Simulation summary

ordered SnS0.2Se0.8 (R-3m), +0.5% equibiaxial strain in (0001) by PET-OMAD-S (machine-learned potential) => total energy per atom referenced to zero strain 0.209 meV per atom, avg. in-plane stress (+ = tension) 0.263 GPa
ordered Hg0.5Zn0.5S (P3m1), P = 8 GPa by Stillinger-Weber (force field) => average volume per atom 20.5 Å^3/atom
MoNbAs4 (Cm), +2.4% [010] uniaxial strain by PBEsol => average volume per atom 17.7 Å^3/atom
lutetium orthotantalate (P-4m2), P = 10 GPa by PBEsol => lowest zone-center optical phonon frequency (negative if imaginary) -116.8 1/cm
wolframite-type ScTaO4 (P2/c), -4.5% biaxial strain in the (001) plane by r2SCAN => lowest zone-center optical phonon frequency (negative if imaginary) 117.0 1/cm
portlandite CaH2O2 by PBE+D3(BJ) (remark: doubtful) => minimum first-shell coordination distance d_min of H 0.973 Å, longest H–neighbour distance in the first coordination sphere 0.973 Å
NiAlLa2O6 (P4/mmm), +1% equibiaxial strain in (001) by r2SCAN => net magnetization 0.06 μ_B/atom
MoW2NbSe8 (Pmm2) by GFN1-xTB (tight binding) => average volume per atom 18.7 Å^3/atom
Al2CdCSi (P3m1), P = 3 GPa by MACE-MPA-0 (machine-learned potential) => average volume per atom 16.9 Å^3/atom
gallium sesquioxide (R-3) by MACE-MPA-0 (machine-learned potential) => average volume per atom 10.5 Å^3/atom; vs expt.: Ga2O3 (C2/m): volume = 10.44 Å³/atom (273 K, diffraction)
AgZnPt2 (P4/mmm), -2% equibiaxial strain in (001) by MACE-MPA-0 (machine-learned potential) => total energy per atom referenced to zero strain 6.873 meV per atom, avg. in-plane stress (+ = tension) -3.675 GPa
TaNBr (P3m1), P = 3 GPa by PBE+D3(BJ) => electronic DOS in a window of about ±0.4 eV centered on the Fermi energy 0.407 states/eV per atom
Zr2TiS3Se3 (P3m1) by MACE-MPA-0+D3(BJ) (machine-learned potential) => Hill-averaged shear modulus G_H 23.13 GPa, aggregate Young's modulus Y (VRH) 58.50 GPa, C11 130.2 GPa, C12 27.69 GPa, C13 12.42 GPa, C33 50.29 GPa
platinum monogermanide (F-43m) by PBE => average volume per atom 22.5 Å^3/atom; vs expt.: PtGe (Pnma): volume = 16.08 Å³/atom (diffraction)
ordered Mg0.25Cd0.75O (Cm) by PBE => Cd-site bond length averaged over the 4 nearest neighbours 2.223 Å
spinel zinc thiochromite (Fd-3m) by PBEsol => crystallographic density D_x 4.100 g/cm3, ⟨d_NN⟩ 2.332 Å, unit-cell parameter a 9.879 Å, Cr-site bond length averaged over the 6 nearest neighbours 2.372 Å; vs expt.: density = 4.04 g/cm³ (kalininite), a = 9.974 Å (diffraction)
WTiO5 (Pmc2_1) by LDA (remark: doubtful) => hole effective mass m_h* harmonically averaged over directions 1.574 m_0
cubic trilithium antimonide by PBE => lowest zone-center optical phonon frequency (negative if imaginary) 166.0 1/cm
ReMoS3Te (P3m1) by SCAN (remark: doubtful: it includes the strain energy of another functional's geometry) => E_form -0.40 eV/atom
ScTlZnO4 (R3m) by PBE => electron effective mass 0.22 m_0
zinc-blende Si0.5Ge0.5, -2.25% equibiaxial strain in (001) by Tersoff (force field) => average volume per atom 20.7 Å^3/atom
θ-tantalum(III) nitride, +2.4% [1-100] uniaxial strain, lateral dimensions fixed by r2SCAN+SOC => electronic DOS in a window of about ±0.2 eV centered on the Fermi energy 0.017 states/eV per atom
Ru2MnSi (Fm-3m), cell parameters taken from MnCo2Si by SCAN => electronic DOS in a window of about ±0.2 eV centered on the Fermi energy 0.447 states/eV per atom, average Fermi velocity 3.684 10⁵ m/s, spin polarisation of the electronic states near the Fermi level 96.42 %, largest atomic spin magnetic moment 2.868 μ_B
Th3Ge2 (P4/mbm), -1.5% equibiaxial strain in (001) by r2SCAN => strain perpendicular to the (001) plane 1.397 %
Ga3In2B3N8 (Pm) by PET-OMAD-S (machine-learned potential) => E_form -0.29 eV/atom
GaAu2BC2 (P-6m2) by SevenNet-0 (machine-learned potential) => lowest zone-center optical phonon frequency (negative if imaginary) -388.0 1/cm
MoNbN2 (Imm2), -1.5% equibiaxial strain in (001) by r2SCAN (remark: doubtful) => total energy per atom referenced to zero strain 12.07 meV per atom
wurtzite boron monophosphide, -0.5% equibiaxial strain in (0001) by PBE0 => calculated energy gap 2.42 eV; vs expt.: unstrained BP (F-43m): band gap = 2.1 eV
AlHf (P-6m2), -2% [1-100] uniaxial strain by PBE => average volume per atom 19.5 Å^3/atom
MnPtAgGe (F-43m) by SCAN => net magnetization 1.09 μ_B/atom
GeBiSbTe4 (I-4m2) by PBE => average volume per atom 33.3 Å^3/atom
Al8P4Sb3As (R3m), -4.5% biaxial strain in the (0001) plane by PBE (remark: doubtful: it includes the strain energy of another functional's geometry) => total energy per atom referenced to zero strain 63.62 meV per atom